{"compound": "BaCaAs2", "space_group": "P-6m2", "method": "HSE06 hybrid DFT", "theoretical direct band gap [eV]": 1.100, "orientationally averaged effective hole mass (harmonic average) [m_e]": 0.644}
{"compound": "CdO", "space_group": "I4/mcm, no. 140", "method": "r²SCAN+rVV10", "remark": "doubtful: the gap is so narrow that the bands may be crossed or inverted", "theoretical direct band gap [eV]": 0.872, "observed": "CdO (Fm-3m): smallest direct gap = 2.2 eV"}
{"compound": "ScAlO3 perovskite", "space_group": "Pnma", "system": "(100) surface, 5.2 Å film", "method": "HSE06 hybrid DFT", "theoretical direct band gap [eV]": 4.598}
{"compound": "MgPb2S3", "space_group": "P-3m1, no. 164", "method": "GW (G0W0@PBEsol)", "theoretical direct band gap [eV]": 1.186}
{"compound": "BaCaO2", "space_group": "Pnma", "system": "(010) surface, 9.2 Å film", "method": "r2SCAN meta-GGA", "theoretical direct band gap [eV]": 1.558}
{"compound": "Pb4SnSe2Te3", "space_group": "I4mm", "system": "(100) surface, 6.7 Å film", "method": "HSEsol", "theoretical direct band gap [eV]": 0.961}
{"compound": "ZrSeTe", "space_group": "Cm, no. 8", "system": "two-dimensional crystal, 1-layer-thick film", "method": "r²SCAN+D3(BJ)", "remark": "doubtful: the gap is so narrow that the bands may be crossed or inverted", "theoretical direct band gap [eV]": 0.070}
{"compound": "BaSiTe3", "space_group": "P-1, no. 2", "system": "(010) surface plane, 7.7 Å thick", "method": "DFT (PBEsol)", "theoretical direct band gap [eV]": 1.227}
{"compound": "Fr2SnI4", "space_group": "I4/mmm, no. 139", "system": "(100) surface plane, 15.3 Å thick", "method": "MS0", "theoretical direct band gap [eV]": 1.291}
{"compound": "NaCaCoH6", "space_group": "F-43m", "system": "(110) surface, 9.8 Å film", "method": "DFT (PBEsol)", "theoretical direct band gap [eV]": 1.727}
{"compound": "SrCa2O3", "space_group": "P-3m1, no. 164", "system": "(10-10) surface plane, 12.0 Å thick", "method": "DFT (PBEsol)", "theoretical direct band gap [eV]": 0.698}
{"compound": "KVCl6", "space_group": "F-43m, no. 216", "method": "HSE06 hybrid DFT", "theoretical direct band gap [eV]": 1.990}
{"compound": "YAgSe2", "space_group": "P212121, no. 19", "system": "(001) surface plane, 20.4 Å thick", "method": "DFT (PBEsol)", "theoretical direct band gap [eV]": 0.985}
{"compound": "Na5InS4", "space_group": "P21/m", "method": "EV93", "theoretical direct band gap [eV]": 2.762}
{"compound": "ordered PbSe0.5Te0.5", "space_group": "I41/amd, no. 141", "system": "(100) surface plane, 6.3 Å thick", "method": "HSE06 hybrid DFT", "theoretical direct band gap [eV]": 1.679, "observed": "bulk PbSe0.5Te0.5 (alloy, Fm-3m): band gap = 0.3 eV (300 K, optical gap)"}
{"compound": "InSbO3", "space_group": "R-3", "method": "HSEsol", "theoretical direct band gap [eV]": 4.171}
{"compound": "Mg2Nb2O7", "space_group": "C2/m, no. 12", "system": "(110) surface plane, 10.4 Å thick", "method": "HSEsol", "theoretical direct band gap [eV]": 4.856}
{"compound": "Li2O", "space_group": "P42/mnm, no. 136", "method": "HISS", "theoretical direct band gap [eV]": 5.971}
{"compound": "Rb2SiH5F", "space_group": "I4mm, no. 107", "system": "(100) surface plane, 11.4 Å thick", "method": "DFT (PBEsol)", "theoretical direct band gap [eV]": 2.628}
{"compound": "Pb3Se2Te", "space_group": "P2/m, no. 10", "system": "(110) surface plane, 3.8 Å thick", "method": "HSE06 hybrid DFT", "theoretical direct band gap [eV]": 0.807}
{"compound": "CsSnFBr2", "space_group": "P21/m, no. 11", "method": "HSE06 hybrid DFT", "theoretical direct band gap [eV]": 3.689}
{"compound": "CaMgTaN3", "space_group": "P21/m, no. 11", "system": "(001) surface plane, 7.7 Å thick", "method": "r2SCAN meta-GGA", "theoretical direct band gap [eV]": 1.987}
{"compound": "Li3Tl2Br5", "space_group": "C2/m", "system": "(010) surface, 6.3 Å film", "method": "GAM", "theoretical direct band gap [eV]": 3.193}
{"compound": "Hf2Zr3Se7Te3", "space_group": "Cm, no. 8", "system": "two-dimensional crystal, 1-layer-thick film", "method": "r2SCAN meta-GGA", "theoretical direct band gap [eV]": 0.220}